Crystal & Space group & Case & Method & Remark & Result & measured \\
\hline
cubic Sc$_2$MgTl & Fm-3m & keeping the Li$_2$MgTl lattice & PBEsol & - & theoretical bandgap energy 0.0 eV & - \\
CsYTi2O6 & P4/mmm & - & PBE & - & calculated density 5.503 g/cc; mean nearest-neighbour distance 2.119 Å; a-axis length 3.997 Å; lattice constant c 7.812 Å; avg. NN distance at the Y site (12 neighbors) 2.662 Å & - \\
GaSb & F-43m & on the lattice of InSb & PBE+D3(BJ) & - & theoretical bandgap energy 0.0 eV & unstrained GaSb (phase not stated): band gap = 0.67 eV (near room temperature) \\
Na2CaH2Cl2 & P4/mmm & - & PBE+D4 & - & formation energy -1.2 eV atom⁻¹ & - \\
WZ indium(III) phosphide & - & +2% (0001) biaxial strain, out-of-plane dimension fixed & PET-OMAD-S+D3(BJ) (machine-learned potential) & without LO-TO splitting & highest optical phonon frequency at Γ 323 cm⁻¹ & unstrained InP (zinc blende (B3), F-43m): highest zone-centre phonon = 306.9 cm⁻¹ (confocal micro-Raman) \\
Ge2SSe & Pmn21 & - & rev-vdW-DF2 & - & a-axis length 3.787 Å; lattice constant b 10.77 Å; lattice constant c 4.352 Å; calculated density 4.796 g/cc; mean nearest-neighbour distance 2.515 Å & - \\
K2PbF6 & Fm-3m & - & r²SCAN & - & V/N 17 Å³/atom & - \\
α-cristobalite silicon dioxide & P4$_1$2$_1$2 & - & non-SCC DFTB (tight binding) & - & structural energy difference relative to the Cmcm form -15.26 meV per atom & - \\
cubic ZrV$_2$ & Fd-3m & keeping the ZrMn$_2$ lattice & PBEsol & - & density of electronic states g(E) within roughly 0.2 eV on either side of the Fermi level 1.336 states/eV per atom & - \\
SnSiO4 & F-43m & on the lattice of GeSiO4 & PBEsol+U & doubtful & directional harmonic mean hole mass ⟨1/m$_h$*⟩⁻¹ 3.402 mₑ & - \\
monoclinic In$_3$NP$_2$ & Pm & under biaxial strain of -0.8% in the (001) plane & PBEsol & - & theoretical bandgap energy 0.0 eV & - \\
SrCd2S3 & Cmmm & - & PBEsol & - & formation energy -0.9 eV atom⁻¹ & - \\